Within GGA-PBEsol, a neutral B-on-Ni antisite defect (B_Ni) in dinickel boride (Ni2B) [I4/mcm, no. 140] (supercell of 24 atoms, under boron-rich conditions) is found to have a formation enthalpy of 0.99 eV.
Within GGA-PBE, a substitutional Ti impurity at the Zr site (Ti_Zr) in C15 ZrMo2 [Fd-3m, no. 227] (site fraction 1/8) is found to have a unit-cell parameter a of 7.587 Å, a mean distance between the dopant and its 16 nearest neighbours of 3.164 Å and a relative change in volume per atom of -0.927 %.
A (0001)-oriented surface of chi-WCo3 (8.2-Å-thick slab) was studied in GGA-PBE, where its surface formation energy equals 2.72 J m-2.
Sb substituting for As (site 2 of 4) in GaAl5As6 [Pmm2] (1 in 12) was studied in GGA-PBE (remark: doubtful: it includes the strain energy of another functional's geometry), where its energy of substitution equals 0.67 eV.
A substitutional Pt impurity at the Ni site (Pt_Ni) in LaNi2P2 [I4/mmm, no. 139] (site fraction 1/10) was studied in GGA-PBE, where its unit-cell parameter a equals 4.034 Å, its c-axis lattice parameter equals 9.709 Å, its mean distance between the dopant and its 4 nearest neighbours equals 2.440 Å and its relative change in volume per atom equals 1.753 %.
MnCuInAl [P4mm, no. 99] was studied in GGA-PBE, where its calculated band gap Eg equals 0.00 eV.
Within PBE+D3(BJ), TaW2ZrSe6S2 [Pm, no. 6] is found to have an electronic DOS in a window of about ±0.4 eV centered on the Fermi energy of 0.523 states/eV per atom and a formation energy referenced to the Pmm2 phases of TaW2ZrS8 and TaW2ZrSe8 of 9.132 meV atom⁻¹.
Within GFN1-xTB (tight binding), TaSi3C4 [P3m1, no. 156] is found to have an electronic DOS in a window of about ±0.4 eV centered on the Fermi energy of 0.312 states/eV per atom.
Experimentally, HfO2 (phase not stated) has an electron affinity of 2.7 eV. Within HSE06@PBE, the (100) surface of rutile HfO2 [P42/mnm] (4.8 Å film) is found to have a CBM depth below vacuum of 2.88 eV.
A neutral Si vacancy defect (Vac_Si) in LaMnSi [P4/nmm, no. 129] (cell size N_atoms = 24) was studied in GGA-PBEsol, where its electronic DOS in a window of about ±0.4 eV centered on the Fermi energy equals 0.976 states/eV per atom, its spin polarization near the Fermi level equals -40.42 %, its cell spin magnetic moment equals 15.14 μB and its maximum local spin moment equals 2.156 μB.
dyscrasite (Ag3Sb) [Pmm2, no. 25] was studied in GGA-PBEsol, where its electronic DOS in a window of about ±0.4 eV centered on the Fermi energy equals 0.288 states/eV per atom.
A (11-20)-oriented surface of ordered Ga0.5Al0.5P0.5Sb0.5 [P3m1, no. 156] (4.1-Å-thick slab) was studied in GGA-PBE, where its E_vac − E_VBM equals 5.42 eV.
Measurements on Co (P63/mmc) find a saturation moment per atom of 1.715 μB (hexagonal, near 0 K). Within optB88-vdW, hcp cobalt [P6_3/mmc, no. 194] is found to have a magnetic moment of 1.55 μ_B/atom.
Within optB86b-vdW, a (11-20)-oriented surface of TlAlPAs [P3m1, no. 156] (4.1-Å-thick slab) is found to have a CBM depth below vacuum of 3.97 eV.
A free-standing 2D crystal of SnPtSe4 [C2/m, no. 12] (2-layer-thick film) was studied in PBE+D3(BJ), where its CBM depth below vacuum equals 4.80 eV.
Within MACE-MPA-0 (machine-learned potential), Cu4OSe [P-43m, no. 215] (remark: without LO-TO splitting) is found to have an ω_max(Γ) of 508 cm-1.
A (11-20)-oriented surface of Ru2RhCo2 [R3m, no. 160] (5.2-Å-thick slab) was studied in GGA-PBEsol, where its surface formation energy equals 2.94 J m-2.
A neutral Sb-on-Pt antisite defect (Sb_Pt) in geversite (platinum diantimonide) (supercell of 48 atoms, under antimony-rich conditions) was studied in PET-OMat-S (machine-learned potential), where its formation enthalpy equals 0.89 eV.
Within GGA-PBE, ordered W0.5Mo0.5Si2 [Cmmm, no. 65] is found to have a softest optical mode frequency at q = 0 (negative if unstable) of 173.3 cm-1.
As measured, InAs (F-43m) has a surface energy of 0.43 J/m² (single crystal, (110) face, indentation). A (11-20)-oriented surface of wurtzite indium(III) arsenide (6.5-Å-thick slab) was studied in SevenNet-l3i5 (machine-learned potential), where its surface formation energy equals 0.43 J m-2.
A neutral Cu vacancy defect (Vac_Cu) (site 1 of 3) in SnCuO2 [Pm, no. 6] (cell size N_atoms = 24) was studied in WC (remark: doubtful: the average over energy may be far from the value at the Fermi level itself, and can even change the other way), where its electronic DOS in a window of about ±0.4 eV centered on the Fermi energy equals 0.412 states/eV per atom.
When Cs2O (R-3m) is measured, the formation enthalpy is -345.9 kJ/mol (298 K, thermochemical tables). Within BLYP, anti-CdCl2-type caesium oxide (remark: doubtful: it relaxed to a cell whose proportions differ from the given one's by over 8%) is found to have a ΔEf of -1.28 eV/atom.
Within PET-OMat-S (machine-learned potential), Nb2FeNiS2 [Pm, no. 6] (remark: doubtful: it relaxed to a cell whose proportions differ from the given one's by over 8%) is found to have a ΔEf of -0.39 eV/atom.
Within PBE+D3, a neutral Ga-on-As antisite defect (Ga_As) (next to 3 Ga and 1 In) in InGa2SbAs2 [P3m1, no. 156] (cell size N_atoms = 24) is found to have an electronic DOS in a window of about ±0.4 eV centered on the Fermi energy of 0.239 states/eV per atom.
Ta4N5 [I4/m, no. 87] was studied in TPSS, where its electronic DOS in a window of about ±0.4 eV centered on the Fermi energy equals 0.197 states/eV per atom.
Ti2HfCN2 [P3m1, no. 156] was studied in LDA (VWN), where its electronic DOS in a window of about ±0.4 eV centered on the Fermi energy equals 0.353 states/eV per atom.
Within LDA, the (11-20) surface of ScAlN2 [P3m1] (6.7 Å film) is found to have an E_vac − E_VBM of 4.65 eV.
Within LDA, the (100) surface of Ga2Al3AsSb4 [Imm2] (8.7 Å film) is found to have a calculated minimum direct band gap of 0.612 eV.
ordered CdTe0.25Se0.75 [P-43m, no. 215] was studied in BLYP, where its ΔEf equals -0.64 eV/atom.
BiSbTeSe2 [R3m, no. 160] was studied in PET-OMat-S+D3(BJ) (machine-learned potential), where its volume equals 29.1 Å³/atom.
A (10-10)-oriented surface of LiSbTe2 [P-3m1, no. 164] (11.1-Å-thick slab) was studied in HSE, where its E_vac − E_VBM equals 5.24 eV.
Measurements on ZnS (P63mc) find a = 3.82, c = 6.26 Å (wurtzite, 300 K) and a density of 4.09 g/cm³ (wurtzite 2H, X-ray density). Within GGA-PBEsol, wurtzite ZnS [P63mc] is found to have a unit-cell parameter a of 3.778 Å, a c-axis lattice parameter of 6.202 Å, a density of 4.221 g/cc, an avg. NN distance rNN of 2.317 Å and a shortest nearest-neighbor distance of 2.317 Å.